As measured, SnS2 (2H polytype, hexagonal layered, P-3m1) has an electron affinity of 4.16 eV (single crystal, (001) face, 300 K, IPES and XPS secondary electron cut-off). According to LAK, SnS₂(001) (space group Fd3̄m, #227) (10.3 Å thin film) has an electron affinity (EA) of 4.85 eV. According to GGA-PBE, MoCrCN(112̄0) (space group P3m1, #156) (5.6 Å thin film) (remark: doubtful) has a N(E) within ~0.2 eV of EF of 0.688 states/eV per atom. According to GGA-PBEsol, orthorhombic Co₂P(010) (6.9 Å thin film) has a specific surface energy of 2.45 J/m². According to rev-vdW-DF2, the As_Se defect (site 4 of 4) in a sheet of GeSb₂Se₄ (1 of 16 replaced) (remark: doubtful) has a net magnetic moment of the simulation cell (spin only) of 0.243 μB and a highest spin moment of any atom of 0.021 μB. At the LDA level, Ge3Sc6Sb6As2Te19 (space group P31m) (far pair) shows an energy change ΔE on forming the pair from isolated defects of -0.279 eV. According to PET-OMAD-S (machine-learned potential), TiNbGe4 (space group F222) has a lowest Γ-point phonon frequency excluding acoustic modes (imaginary reported as negative) of 106.8 cm^-1. According to PET-OMAD-S (machine-learned potential), the neutral V_Si defect (next to 3 Si and 1 Sn) in SnGeSi (space group P3m1, #156) (24-atom cell, μi = μi(pure element)) has a formation enthalpy of 1.24 eV. At the r²SCAN level, the Al_Pb defect (8-fold site) in shandite-type Pb₂Co₃S₂ (space group R3̄m, #166) (x_Al = 12.5%) shows a N(E) within ~0.4 eV of EF of 0.450 states/eV per atom, a spin polarization near EF of -49.43 %, a net magnetic moment of the simulation cell (spin only) of 16 μB and a highest spin moment of any atom of 1.478 μB.